| Compound | Space group | System | Theory | Remark | Result | measured |
|---|---|---|---|---|---|---|
| PtCs2C6N6 | P-31m, #162 | - | HSE06 | - | calculated E_g (direct) 7.339 eV | - |
| Tl2CrFCl3 | Immm | - | HISS | - | calculated bandgap energy 2.20 eV | - |
| V-Pd-Au compound V2PdAu | P4/mmm, #123 | - | HSEsol | - | mean density of states in a window of roughly ±0.2 eV centred on E_F 0.664 states/eV per atom; ⟨v_F⟩ 3.929 10⁵ m/s; Voigt–Reuss–Hill shear modulus 108.5 GPa; VRH Young's modulus 281.1 GPa; c11 312.6 GPa; c12 231.1 GPa | - |
| vanadium chromium antimonide (V3Cr3Sb2) | R32, #155 | pressure: 5 GPa | MS-PBEl | - | calculated bandgap energy 0.00 eV | - |
| magnesium cadmium zinc telluride (MgCd2Zn4Te7) | R3m, #160 | - | PET-OMat-S+D3(BJ) (machine-learned potential) | - | average volume per atom 30.7 Å³ per atom | - |
| Nb4GaO8 | F-43m | - | MACE-MPA-0 (machine-learned potential) | - | average volume per atom 12.4 Å³ per atom | - |
| Rh2Au | P-3m1 | - | HSE06 | - | mean density of states in a window of roughly ±0.2 eV centred on E_F 0.713 states/eV per atom; ⟨v_F⟩ 5.782 10⁵ m/s | - |
| Ba4AsO6 | R-3c | - | HSE06 | - | average volume per atom 17.8 Å³ per atom | - |
| ZnRb2Po2 | Ibam, #72 | - | PET-MAD-S 1.6 (machine-learned potential) | - | Voigt–Reuss–Hill shear modulus 8.09 GPa; VRH Young's modulus 20.88 GPa; ν_VRH 0.290; polycrystalline longitudinal sound velocity 2.273 km s⁻¹; aggregate shear-wave velocity V_S 1.236 km s⁻¹; Debye temperature derived from elastic moduli 119.0 K | - |
| Pd-Ni-Au-Sn compound Pd4NiAuSn2 | Pmmm, #47 | constrained to the Pd4NiCuSn2 lattice | MS1 | - | mean density of states in a window of roughly ±0.2 eV centred on E_F 0.382 states/eV per atom | - |
| Mg3BN3 | P4/mmm | - | PET-OMat-S (machine-learned potential) | - | Voigt–Reuss–Hill shear modulus 53.74 GPa; VRH Young's modulus 138.8 GPa; c11 244.7 GPa; c12 27.18 GPa; c13 56.50 GPa; c33 229.3 GPa | - |
| NbPbCaNaO6 | F-43m, #216 | - | TPSS | doubtful | hole effective mass m_h* harmonically averaged over directions 1.499 m₀ | - |
| WAg5Zn4 | P4/mmm | - | PBEsol | - | mean density of states in a window of roughly ±0.2 eV centred on E_F 0.365 states/eV per atom | - |
| caesium nitrite | P3121, #152 | - | SevenNet-0 (machine-learned potential) | - | average volume per atom 21.2 Å³ per atom | - |
| In3AlN3As | Pm | - | PBEsol | - | average volume per atom 16.8 Å³ per atom | - |
| Cs3AsO4 | Imm2 | - | PBEsol | - | m_e* 0.39 m₀ | - |
| Ag-In-Sn compound Ag3In2Sn3 | R-3m, #166 | - | r2SCAN | - | ΔE_f 0.13 eV atom⁻¹ | - |
| hafnium titanium oxide (Hf3TiO2) | C2/m, #12 | constrained to the Hf3ZrO2 lattice | PBEsol+DMFT | - | largest long-lived d-shell local moment in the paramagnetic state 0.115 Bohr magnetons; max. instantaneous d moment 1.532 Bohr magnetons; quasiparticle mass enhancement 1.089 | - |
| Cs3RbK2Sb2 | P3m1 | - | PBEsol+D3(BJ) | doubtful: the gap is so narrow that the bands may be inverted | m_e* 0.13 m₀ | - |
| Ti2Cu2Co2ZnAl | P-4m2 | on the lattice of Ti2Ir2Co2ZnAl | r²SCAN+rVV10 | - | mean density of states in a window of roughly ±0.2 eV centred on E_F 0.900 states/eV per atom | - |
| palladium diselenide | Fd-3m, #227 | - | HSE12 | - | calculated bandgap energy 0.55 eV | PdSe2 (layered pentagonal, Pbca): band gap 0.5 eV (optical transmission and reflection) |
| YAuTe2 | P-3m1 | - | AM05 | without LO-TO splitting | highest optical phonon frequency at Γ 172 1/cm | - |
| InAlB8P6Sb4 | Pm, #6 | - | HSE06 | - | average volume per atom 16.2 Å³ per atom | - |
| hafnium niobium nitride (Hf3Nb4N7) | C2/m, #12 | - | PBEsol | without LO-TO splitting | highest optical phonon frequency at Γ 648 1/cm | - |
| Ti-Nb-Ru compound Ti2Nb3Ru5 | P4/mmm, #123 | +1.5% shear deformation between [001] and [110] | HSE06 | - | mean density of states in a window of roughly ±0.2 eV centred on E_F 0.684 states/eV per atom; energy relative to the unstrained structure 0.894 meV/atom; shearing stress (τ) 1.216 GPa | - |
| zirconium titanium gallium oxide (ZrTi5Ga2O2) | Amm2, #38 | - | r2SCAN | - | average volume per atom 14.0 Å³ per atom | - |
| MoAgCl6 | R-3 | +1% uniaxial strain along [1-100] | PBEsol | - | magnetization M 0.12 μB/atom | - |
| TiZrO4 | C2/m | +1.5% uniaxial strain along [001] | r2SCAN | - | lattice constant a 12.67 Å; b 3.854 Å; c-axis length 6.918 Å; density 4.186 g/cm³; average nearest-neighbour interatomic distance 1.915 Å; shortest Ti–X distance (X in the first shell) 1.831 Å | unstrained TiZrO4 (orthorhombic, Pbcn): density 5.15 g/cm³ (theoretical density from unit cell) |
| titanium selenide (Ti3Se) | Cmcm, #63 | - | HISS | - | calculated bandgap energy 0.00 eV | - |
| Rh-Ni-Ag-Ru compound RhNiAgRu3 | Amm2, #38 | - | r2SCAN | - | calculated bandgap energy 0.00 eV | - |
| In2AlNAs2 | P-3m1 | - | PET-OMAD-S (machine-learned potential) | - | c44 49.12 GPa; ν_VRH 0.324; polycrystalline longitudinal sound velocity 4.591 km s⁻¹; aggregate shear-wave velocity V_S 2.345 km s⁻¹; Debye temperature derived from elastic moduli 300.7 K | - |
| PtAg | R-3m | +1% biaxial strain in the (0001) plane | MS1 | - | average volume per atom 15.8 Å³ per atom | - |